First-principles data

compound, symmetry, system, method, remark, result, measured
Cd3Mg2Te5, Imm2, "(100)-oriented surface, 4.6 Å slab", DFT-r2SCAN, -, γ_surf 0.27 J m-2, -
Co3Si, P63/mmc, -, WC, -, DOS within ~0.4 eV of E_F 1.334 states/eV per atom, -
RuMo4Nb5, P4/mmm, "(101)-oriented surface, 12.5 Å slab", DFT-PBEsol, -, work function φ 3.70 eV, -
VW4O12, I4/mmm, "neutral W vacancy, 34-atom cell", DFT-r2SCAN, -, DOS within ~0.4 eV of E_F 0.214 states/eV per atom; near-E_F spin polarization 16.88 %, -
Al8CuPt2Ru, P422, "neutral Ru antisite on the Pt site (Ru_Pt) (next to 8 Al and 2 Cu), 24-atom host supercell, chemical potentials taken from the elemental phases", DFT (LDA), -, ΔE_f 0.87 eV, -
Ni3Rh, -, "film, in (100) orientation,, t_film ≈ 8 Å, surface ∥ parent {0001}_hex, Co replacing the outermost Ni", DFT-HSE06, -, magnetization M 1.40 μB/atom, -
tetragonal TiPbO3, P4mm, -, DFT-HSE06, -, calculated band gap E_g 2.89 eV, -
wurtzite ZnO, P63mc, "Nb substituting for Zn, 1 in 18", DFT-r2SCAN, -, lattice parameter a 3.283 Å; c-axis length 5.192 Å; mean dopant–neighbour distance over the 4 closest atoms 2.063 Å; volume change per atom 1.964 %, -
RbCsF4, Cmmm, -, HISS+SOC, -, mean atomic volume 20.1 Å³/atom, -
TlAsTe2, R3m, "(11-20)-oriented surface, 6.2 Å slab", HSE03, -, electron affinity 4.00 eV, -
Sc4RhPd2Au, R-3m, -, BEEF-vdW, -, DOS within ~0.2 eV of E_F 0.684 states/eV per atom, -
ZnMgGe3O8, Cm, "neutral H interstitial (H_i), 26-atom host supercell, chemical potentials taken from the elemental phases", PET-OMat-S (machine-learned potential), -, ΔE_f 0.68 eV, -
Ir2B3, P63/mmc, "(10-10) surface, 5.4 Å film", DFT-PBEsol, -, γ_surf 1.87 J m-2, -
AlAu2, -, "film, in (001) orientation,, with a thickness of about 11 Å", DFT-PBEsol, doubtful, vertical height h between the lowest and highest atoms 8.910 Å, -
Ni2Pt4Fe3, C2/m, -, DFT-r2SCAN, -, magnetization M 1.40 μB/atom, -
ZrO2, C2/m, -, rigid-ion Morse (force field), -, mean atomic volume 15.1 Å³/atom, ZrO2 (P21/c): volume 11.74 Å³/atom (diffraction)
W, -, "La substitutional (La_W), dopant: La, 6.25%", DFT-PBEsol, -, DOS within ~0.4 eV of E_F 0.541 states/eV per atom, -
pyrite-type RuS2, Pa-3, "(110) surface, 3.9 Å film", DFT-PBEsol, -, ionization energy 4.85 eV, -
Rh2MnMg, P4/mmm, "neutral Mn antisite on the Rh site (Mn_Rh), 32-atom host supercell, chemical potentials taken from the elemental phases", DFT-PBEsol, -, ΔE_f 1.17 eV, -
Co3Fe5B8, Cm, -, OFR2, doubtful: it includes the strain energy of another functional's geometry, E_form -0.35 eV atom⁻¹, -
YScHf2P4, P2/m, "neutral N interstitial, 32-atom cell, from the pure elements", MACE-MPA-0 (machine-learned potential), -, ΔE_f 0.53 eV, -
Hf2Se3, R-3, -, DFT-r2SCAN, -, E_form -1.44 eV atom⁻¹, -
Ta4PtSnS12, P-1, -, rev-vdW-DF2, -, E_form -0.94 eV atom⁻¹, -
Pb6YSr, Fm-3m, -, DFT-r2SCAN, -, compression modulus 47 GPa, -
Cu3Sr2O5, Cmmm, "S-for-O substitution (S_O) (site 2 of 3), 1-in-20 replacement", vdW-DF3-opt1, -, DOS within ~0.4 eV of E_F 0.274 states/eV per atom, -
SnPb5S5Te, P3m1, "neutral Sn antisite on the Pb site (Sn_Pb) (site 5 of 5), 36-atom host supercell, chemical potentials taken from the elemental phases", DFT (LDA), doubtful: it includes the strain energy of another functional's geometry, ΔE_f 0.18 eV, -
NaFr2AsBr6, Fm-3m, "neutral missing Na atom (V_Na), 40-atom supercell", DFT-HSE06, "doubtful: the run may have ended in a false, metastable or unconverged electronic or spin state", calculated largest eigenvalue gap in the neighborhood of the Fermi level 2.859 eV, -
AlAg4Mg3, I4/mmm, "Ca-for-Mg substitution (Ca_Mg) (14-fold site), 1-in-15 replacement", r²SCAN+SOC, doubtful: it includes the strain energy of another functional's geometry, substitution energy 0.37 eV, -
RuMnScSi2, I-4m2, "(100)-oriented surface, 7.7 Å slab", HSEsol, -, magnetization M 0.65 μB/atom, -
RuTa2CN2, Pm, -, LAK, -, calculated band gap E_g 0.00 eV, -
AgAuZr2, P4/mmm, -, DFT-PBEsol, -, mean atomic volume 19.0 Å³/atom, -
Sn7Rh3, Im-3m, "neutral missing Rh atom (V_Rh), 40-atom supercell", DFT-r2SCAN, -, DOS within ~0.4 eV of E_F 0.405 states/eV per atom, -